HSE06 predicts that Hf$_{2}$ZrS$_{3}$Se$_{3}$ (space group P3m1) has a calculated largest gap near E$_{F}$ of 1.325 eV and a calculated occupied-unoccupied gap of 1.325 eV.
PBE gives the point defect Ir$_{\mathrm{Ta}}$ in trirutile-type MgTa$_{2}$O$_{6}$ (1 out of 8) a calculated largest gap near E$_{F}$ of 1.523 eV and a calculated occupied-unoccupied gap of 0.121 eV. In experiments on undoped MgTa2O6 (P42/mnm), the band gap is 4.28 eV (absorption edge in optical transmission).
BLYP predicts that the neutral point defect O$_{\mathrm{i}}$ in WZ AlAs (36-atom simulation cell) has a calculated largest gap near E$_{F}$ of 1.665 eV and a calculated occupied-unoccupied gap of 1.665 eV. Experimentally, undoped AlAs (F-43m) has a band gap of 2.16 eV (approximate).
PW91 predicts that the point defect Sb$_{\mathrm{W}}$ in a sheet of WSeTe (1 out of 12) has a calculated largest gap near E$_{F}$ of 0.277 eV and a calculated occupied-unoccupied gap of 0.000 eV.
RPBE gives the neutral point defect V$_{\mathrm{Mg}}$ (site 2 of 2) in Mg$_{2}$TiSiO$_{6}$ (space group R3) (40-atom simulation cell) a calculated largest gap near E$_{F}$ of 3.295 eV and a calculated occupied-unoccupied gap of 0.000 eV.
PBEsol predicts that MgZnO$_{2}$ (space group P3m1) has a calculated largest gap near E$_{F}$ of 1.530 eV and a calculated occupied-unoccupied gap of 1.530 eV. In the lab, Mg0.5Zn0.5O (alloy) shows a band gap of 4.5 eV (film, metastable solid solution).
PBE+D3 gives N substituting for O in ZnO (space group F-43m) (1 in 16) a calculated largest gap near E$_{F}$ of 0.522 eV and a calculated occupied-unoccupied gap of 0.000 eV. As measured, undoped ZnO (zinc blende, F-43m) has a band gap of 3.27 eV.
HSE06@PBE predicts that a neutral In-on-Ga antisite in hexagonal InGaO3 (space group P63/mmc) (30-atom cell) has a calculated largest gap near E$_{F}$ of 3.209 eV and a calculated occupied-unoccupied gap of 3.209 eV. Measurements on undoped InGaO3 (β-Ga2O3 type, C2/m) find a band gap of 3.3 eV (approximate).
optB86b-vdW predicts that the neutral point defect V$_{\mathrm{Mo}}$ in WMoO$_{4}$ (space group P$\bar{6}$m2) (24-atom simulation cell) has a calculated largest gap near E$_{F}$ of 0.395 eV and a calculated occupied-unoccupied gap of 0.000 eV.
PBE+D3 gives the point defect Ge$_{\mathrm{Si}}$ in SiO$_{2}$ (space group P6$_{3}$22) (1 out of 12) a calculated largest gap near E$_{F}$ of 4.838 eV and a calculated occupied-unoccupied gap of 4.838 eV. Measurements on undoped SiO2 (phase not stated) find a band gap of 9.0 eV (300 K).
vdW-DF-C09 gives S substituting for N (site 5 of 8) in GeSi2N4 (space group Pm) (1 in 16) a calculated largest gap near E$_{F}$ of 1.498 eV and a calculated occupied-unoccupied gap of 0.034 eV.
LDA gives Sn substituting for Ta in Ta2O5 (space group Cmmm) (1 in 8) a calculated largest gap near E$_{F}$ of 2.307 eV and a calculated occupied-unoccupied gap of 0.000 eV. Measurements on Ta2O5 (phase not stated) find a band gap of 4.0 eV (n-type).
optB88-vdW gives a neutral Pb vacancy (site 1 of 3) in Pb5CdTe6 (space group P-1) (24-atom cell) a calculated largest gap near E$_{F}$ of 0.580 eV and a calculated occupied-unoccupied gap of 0.000 eV.
PBEsol predicts that the neutral point defect V$_{\mathrm{O}}$ (site 3 of 8) in MgZn$_{7}$O$_{8}$ (space group Pm) (32-atom simulation cell) has a calculated largest gap near E$_{F}$ of 1.178 eV and a calculated occupied-unoccupied gap of 1.178 eV.
PBEsol gives Ga3AlO6 (space group Cm) a calculated largest gap near E$_{F}$ of 2.710 eV and a calculated occupied-unoccupied gap of 2.710 eV. Measurements on Al0.5Ga1.5O3 (alloy, monoclinic beta, C2/m) find a band gap of 5.15 eV (film, XPS energy loss onset).
AM05 gives Cd$_{2}$Zn$_{3}$S$_{5}$ (space group Cm) a calculated largest gap near E$_{F}$ of 1.508 eV and a calculated occupied-unoccupied gap of 1.508 eV.
HSE06@PBE predicts that AlGaO3 (space group P-1) has a calculated largest gap near E$_{F}$ of 5.166 eV and a calculated occupied-unoccupied gap of 5.166 eV. In experiments on AlGaO3 (alloy, R-3c), the band gap is 6.45 eV (film, XPS energy-loss onset).
HSE06@PBE gives Pb$_{2}$SSe (space group P4/nmm) a calculated largest gap near E$_{F}$ of 0.569 eV and a calculated occupied-unoccupied gap of 0.569 eV. When PbS0.5Se0.5 (alloy, Fm-3m) is measured, the band gap is 0.33 eV (300 K).
rSCAN predicts that the neutral point defect V$_{\mathrm{N}}$ (next to 1 Al and 3 Ga) in GaAlN$_{2}$ (space group P3m1) (32-atom simulation cell) has a calculated largest gap near E$_{F}$ of 2.027 eV and a calculated occupied-unoccupied gap of 0.000 eV.
PBEsol predicts that YScAl$_{2}$N$_{4}$ (space group P2/m) has a calculated largest gap near E$_{F}$ of 0.578 eV and a calculated occupied-unoccupied gap of 0.578 eV.
LDA gives the point defect N$_{\mathrm{O}}$ (site 2 of 9) in La$_{5}$LuO$_{9}$ (space group Cm) (11.1% N substitution) a calculated largest gap near E$_{F}$ of 2.716 eV and a calculated occupied-unoccupied gap of 0.000 eV.
HSE06 gives Cr substituting for Sn in Cd2Sn2GeO8 (space group P-1) (1 in 4) (remark: doubtful) a calculated largest gap near E$_{F}$ of 2.189 eV.
PBEsol predicts that the neutral point defect V$_{\mathrm{N}}$ (next to 5 Sc and 1 Y) in YSc$_{4}$N$_{5}$ (space group C2/m) (30-atom simulation cell) has a calculated largest gap near E$_{F}$ of 0.324 eV and a calculated occupied-unoccupied gap of 0.000 eV.
PBEsol gives CuCrO$_{2}$ (space group C2/m) a calculated largest gap near E$_{F}$ of 1.144 eV and a calculated occupied-unoccupied gap of 1.144 eV. Experiment gives CuCrO2 (R-3m) a band gap of 3.2 eV.